First-principles data

In2SnF4 in I4/mmm | LDA | volume: 17.0 Å³ per atom
SbY2Zn in #38 | PET-OMAD-S (machine-learned potential) (remark: without LO-TO splitting) | highest zone-center phonon frequency: 178 cm⁻¹
Cd5MgS4Se2 in #8 | evGW0@PBEsol | calculated smallest direct gap: 2.154 eV
Al5AsP3Sb in #160 | MS1 (remark: doubtful: it includes the strain energy of another functional's geometry) | formation energy: -0.58 eV per atom
HfTaNb in Imma | PET-MAD-S 1.6 (machine-learned potential) | shear modulus (Hill average): 62.15 GPa | Young's modulus (Hill average): 159.7 GPa | Poisson's ratio (Hill average): 0.285 | longitudinal speed of sound in a polycrystal: 4.074 km/s | transverse speed of sound in a polycrystal: 2.235 km/s | elastic Debye temperature: 272.7 K [lab value: HfTaNb (alloy, Im-3m): Debye temperature = 189 K (calorimetric, relaxation calorimetry)]
Br3ClH3I2Li2Na in #1 | PBEsol+D3 (remark: doubtful: it includes the strain energy of another functional's geometry) | energy of mixing from Li3H3I2ClBr3 and Na3H3I2ClBr3 in the Cm structure: 3.288 meV/atom
Al3Co4Ge in #123, (001) in-plane biaxial strain of -3%, no out-of-plane cell relaxation | LDA | net magnetic moment: 0.09 μB per atom
Li3Na3Po2Te in #44, uniaxial strain ∥ [001]: +2.25% | HISS+SOC | calculated band gap: 2.07 eV
As2Mg2NaRb in #99, at the lattice parameters of KNaMg2As2 | r2SCAN | calculated band gap: 1.51 eV
BBr2MgO3RbZn in #146 | r2SCAN | static dielectric constant: 4.4
Bi2CaS4 in #63 | DD-r²SCANH+SOC | calculated band gap: 0.89 eV
S2Se4W2Zr in #164 | optB88-vdW | volume: 21.7 Å³ per atom
O6SnSr2Ti in #87 | PBEsol+U+D3(BJ)-ATM | mean electronic relative permittivity: 4.816 | long-wavelength refractive index (mean over directions): 2.195
Al2LaPt2 in #139 | rev-vdW-DF2 (remark: doubtful: it includes the strain energy of another functional's geometry) | formation energy: -1.12 eV per atom
BrI3O4Sc4 in #8 | MACE-MPA-0+D3(BJ) (machine-learned potential) | volume: 21.1 Å³ per atom
GaInPSb in #25 | GW (G₀W₀@r²SCAN) | calculated smallest direct gap: 0.579 eV
AsBrS in #2, pressurized to 4 GPa | optB88-vdW | volume: 22.7 Å³ per atom
Ca4PBiCl2 in P2/m | LDA | formation energy: -1.70 eV per atom
Ag2Pt3Sr in #191 | PBEsol | elastic constant C33: 268.2 GPa | elastic constant C44: 48.38 GPa | Drude plasma energy (mean over directions): 4.244 eV | Drude plasma energy (in the basal plane): 4.354 eV | Drude plasma energy (along c): 4.014 eV | resistivity times mean free path, ρλ (mean over directions): 17.96 10⁻¹⁶ Ω m²
Se2TaTe2W in #156 | rVV10 | formation energy: -0.32 eV per atom
Fe2MnPt3 in #10 | PET-OMat-S (machine-learned potential) (remark: not the ground state; without LO-TO splitting) | highest zone-center phonon frequency: 237 cm⁻¹
YAlN2 in P3m1 | r2SCAN | hole mass (harmonic mean over directions): 1.806 m_e
AlTa4W5 in #123 | HISS+SOC | density of states within about 0.2 eV of the Fermi level: 0.488 states/eV per atom
RbKMgH4 in I4mm | r2SCAN (remark: doubtful) | hole mass (harmonic mean over directions): 1.560 m_e
AgSiY2 in #225 | PET-OMAD-S (machine-learned potential) | volume: 21.8 Å³ per atom
Cr4TaTi in #216, (110) in-plane biaxial strain of +2% | LDA | volume: 13.1 Å³ per atom
CsBrF2 in Pnnm, at 2 GPa | PBEsol | volume: 23.4 Å³ per atom
CdCl2FTl in #11 | r²SCAN+rVV10 | lattice constant a: 7.787 Å | lattice constant b: 3.897 Å | lattice constant c: 8.348 Å | density: 5.590 g/cm³ | mean distance to the nearest neighbour: 2.441 Å | β of the conventional cell: 107.5 °
Ge2Si5Sn in #160 | LDA (remark: doubtful: it includes the strain energy of another functional's geometry) | formation energy: 0.07 eV per atom
Ag3CaSi2 in #65 | PBEsol | bulk modulus: 88 GPa
Cd3HgTi4 in #139 | LDA | density of states within about 0.2 eV of the Fermi level: 1.414 states/eV per atom | largest spin moment on one atom: 0.000 μB
aluminum tetraoxycarbide (Al4CO4) in #36, uniaxial strain ∥ [010]: -2% | PET-MAD-S 1.6 (machine-learned potential) | volume: 12.2 Å³ per atom [lab value: unstrained Al4CO4 (Cmc21): volume = 12.46 Å³/atom (diffraction)]